Calculated properties

| Formula | Space group | Method | Remark | Result | expt. |
|---|---|---|---|---|---|
| defect chalcopyrite mercury gallium selenide | - | DFT-r2SCAN | - | κL along a at room temperature (BTE, r2SCAN) 2.06 W/mK; κ_lat,b (300 K, BTE, r2SCAN) 2.06 W/mK; lattice thermal conductivity κL in the c direction at room temperature from the phonon BTE with the r2SCAN functional 2.09 W/mK; phonon mean free path at 50% cumulative lattice thermal conductivity at room temperature (BTE, r2SCAN) 95.4 nm; isotopically pure average lattice thermal conductivity at room temperature (r2SCAN, BTE) 2.09 W/mK; relative weight of four-phonon processes in the scattering of heat-conducting phonons at room temperature (r2SCAN Boltzmann transport) 15.8 % | - |
| orthorhombic ZnSiN2 | Pna21 | DFT-HSE06 | - | largest eigenvalue of the HSE06 κl tensor at room temperature 61.07 W/mK | - |
| TaW5(001) surface | No. 65 | DFT-r2SCAN | - | surface energy γ 3.4 J m⁻² | - |
| ordered Sc0.125Al0.875N(001) surface | No. 8 | r²SCAN+rVV10 | - | surface energy γ 2.2 J m⁻² | - |
| HoFeCo | Imma | DFT-r2SCAN | - | principal plasma energy ratio ħω_p,mid/ħω_p,max 0.88; flat-surface solar absorptance 41 %; light transmittance τv of a layer of thickness 10 nm under daylight illumination 20 %; −Re(ε)/Im(ε) at a wavelength of 633 nm 0.11; power reflection coefficient at 633 nm 60 %; reflectance difference between polarizations at 633 nm 1 points | - |
| BaClS | No. 71 | r²SCAN+rVV10 | - | G-modulus 7 GPa; E-modulus 19 GPa | - |
| CdSe3Zn2 | No. 9 | Boltzmann equation in r²SCAN | - | fraction of the phonon thermal conductivity carried by interband tunneling at room temperature (r2SCAN BTE) 2.49 %; lattice thermal conductivity anisotropy ratio κ_max/κ_min at room temperature (BTE, r2SCAN) 1.15; lowest principal lattice thermal conductivity at room temperature from the phonon Boltzmann equation with r2SCAN force constants 5.72 W/mK; average phonon linewidth-to-frequency ratio at room temperature from the Boltzmann transport equation with r2SCAN 1.49 %; average lattice thermal conductivity at room temperature (r2SCAN) 6.17 W/mK | - |
| CuNaS3Zr(010) surface | No. 63 | DFT-r2SCAN | - | ionization energy 3.1 eV | - |
| Si3Y5 | No. 193 | DFT-r2SCAN | - | calculated density 4.43 g/cm^3; decomposition energy (negative if stable) -56 meV/atom; cohesive energy (E_coh) 5.12 eV per atom; total DOS at the Fermi energy 0.51 per eV per atom | density 4.514 g/cm³ (X-ray) |
| BiSc2Se | No. 166 | DFT-r2SCAN | - | magnetization M 0.0 μ_B/atom | - |
| Ta6Nb3Te2S3 | P21/m | r²SCAN+rVV10, from the optical spectrum | - | plasma frequency of the conduction electrons 1.91 eV | - |
| MgRhZr | No. 129 | DFT-r2SCAN | - | E_f -0.6 eV per atom | - |
| C3Cr2Tm2 | No. 12 | DFT-r2SCAN | - | G-modulus 85 GPa; E-modulus 218 GPa | - |
| Ag6InLi3 | No. 11 | DFT-r2SCAN | - | √⟨v_F²⟩ 8.28 10⁵ m/s; unscreened plasma frequency along a 4.78 eV; ωp,b 6.22 eV; c-axis plasma energy ħω_p 4.84 eV | - |
| GaPdZr4 | No. 97 | DFT-r2SCAN | - | V/N 20 Å³ per atom | - |
| zinc blende aluminum arsenide | - | DFT-r2SCAN | without LO-TO splitting | highest optical phonon frequency at Γ 358 cm-1 | highest zone-centre phonon 363 cm⁻¹ (zinc blende, Raman) |